Calculated properties

indium monophosphide, biaxially strained by -1.5% in the (001) plane by PET-MAD-S 1.6 (machine-learned potential) → energy relative to the unstrained cell 2.990 meV/atom, mean in-plane stress, positive in tension -1.252 GPa
galena (lead monosulfide) (Fm-3m, No. 225) by DFT (PBEsol) → bulk modulus 60 GPa [experiment: bulk modulus 59.3 GPa (galena)]
tetragonal CdZn<sub>2</sub>SSe<sub>2</sub> (I-4m2, No. 119) by DFT (PBEsol) → formation energy -0.7 eV per atom
rhombohedral TaNb<sub>2</sub>B<sub>6</sub> (R-3m, No. 166) by DFT (PBEsol) → transverse speed of sound in a polycrystal 5.050 km/s, elastic Debye temperature 796.3 K
cubic MgBNi<sub>3</sub> (Pm-3m, No. 221), in the MgCNi<sub>3</sub> lattice by DFT (PBEsol) → density of states within about 0.2 eV of the Fermi level 0.730 states/eV per atom, largest spin moment on one atom 0.000 μB
tetragonal NiAgIr<sub>2</sub> (P4/mmm, No. 123), in the NiAgCu<sub>2</sub> lattice by DFT (r2SCAN) (remark: doubtful) → mean Fermi velocity 3.376 10⁵ m/s
magnesite (MgCO3) (R-3c), at 3 GPa by DFT (PBEsol) → volume 9 Å³ per atom [experiment: MgCO3 (R-3c) at ambient pressure: volume 9.32 Å³/atom (diffraction)]
cubic ordered RbBr<sub>0.25</sub>Cl<sub>0.75</sub> (Pm-3m, No. 221) by DFT (PBEsol) → bulk modulus 16 GPa
tetragonal ordered RbI<sub>0.5</sub>Br<sub>0.5</sub> (P4/mmm, No. 123) by optB88-vdW → calculated band gap 3.9 eV
trigonal SrCd<sub>2</sub>Sb<sub>2</sub> (P-3m1, No. 164) by DFT (PBE) (remark: doubtful) → density of states within about 0.2 eV of the Fermi level 0.030 states/eV per atom
trigonal Ta<sub>3</sub>MoC<sub>2</sub> (P3m1, No. 156) by DFT (r2SCAN) → formation energy -0.6 eV per atom
HfTa3C4 (P4/mmm), on the lattice of HfZr3C4 by DFT (PBE) → density of states within about 0.2 eV of the Fermi level 0.344 states/eV per atom